First-principles data

In the lab, MoFe2B4 (Immm) shows a volume of 8.47 Å³/atom (diffraction). We ran DFT-PBEsol on MoFe2B4 in Immm and found that its volume per atom is 8.1 Å^3/atom.
When a sheet of GeSe is calculated with DFT-HSE06, the IP is 4.35 eV.
We ran PET-OMat-S (machine-learned potential) on Sn3SeS5 in R3 (remark: doubtful: it includes the strain energy of another functional's geometry) and found that its mixing energy relative to SnS2 and SnSe2 in the P-3m1 structure is 3.774 meV atom⁻¹.
We ran DFT-PBEsol on Cd3HgTe3S in Cm and found that its ρ is 6.215 g/cm3, its avg. NN distance rNN is 2.677 angstrom, its unit-cell parameter a is 16.57 angstrom, its b lattice parameter is 4.485 angstrom, its cell parameter along the c axis is 7.741 angstrom and its conventional-cell β is 117.8 deg.
When a (010) slab of PbSO3 in P21/m (5.3-Å-thick slab) is calculated with HSE06@PBE, the IP is 6.95 eV.
When ordered NaCl0.5Br0.5 in R-3m is calculated with HSE03, the calculated smallest valence-to-conduction band gap at the same k-point is 5.160 eV.
When a neutral Zr-site vacancy (V_Zr) (site 3 of 3) in Zr3CN2 in P-3m1 (36-atom host supercell) is calculated with DFT (LDA), the density of states N(E) averaged over approximately EF ± 0.4 eV is 0.243 states/eV per atom.
When CdBiS2Br (C2/m) is measured, a = 12.977 Å (293.15 K, X-ray diffraction, on the paper's own axes). We ran DFT-r2SCAN on CdBiS2Br in C2/m and found that its unit-cell parameter a is 13.07 angstrom, its b lattice parameter is 4.032 angstrom, its cell parameter along the c axis is 9.653 angstrom, its ρ is 6.078 g/cm3, its avg. NN distance rNN is 2.650 angstrom and its conventional-cell β is 91.54 deg.
When TaNbO5 in Pmn21 is calculated with PET-OMAD-S (machine-learned potential), the volume per atom is 13.8 Å^3/atom.
When a neutral Se-site vacancy (V_Se) in a sheet of GaSe (Se-rich environment, 32 atoms per supercell) is calculated with DFT (LDA) (remark: doubtful: it includes the strain energy of another functional's geometry), the formation enthalpy is 2.29 eV.
We ran PET-MAD-S 1.6 (machine-learned potential) on Pd2GeSi in P21 and found that its Hill-averaged shear modulus GH is 17.17 GPa and its modulus of elasticity (Hill average) is 47.48 GPa.
We ran DFT-PBE on S-site N (N_S) (site 3 of 7) in CdS in R3m (4.76% N-doped) and found that its unit-cell parameter a is 4.171 angstrom, its cell parameter along the c axis is 71.36 angstrom, its average bond length at the dopant site (4 nearest neighbors) is 2.216 angstrom and its volume change per atom is -2.095 %.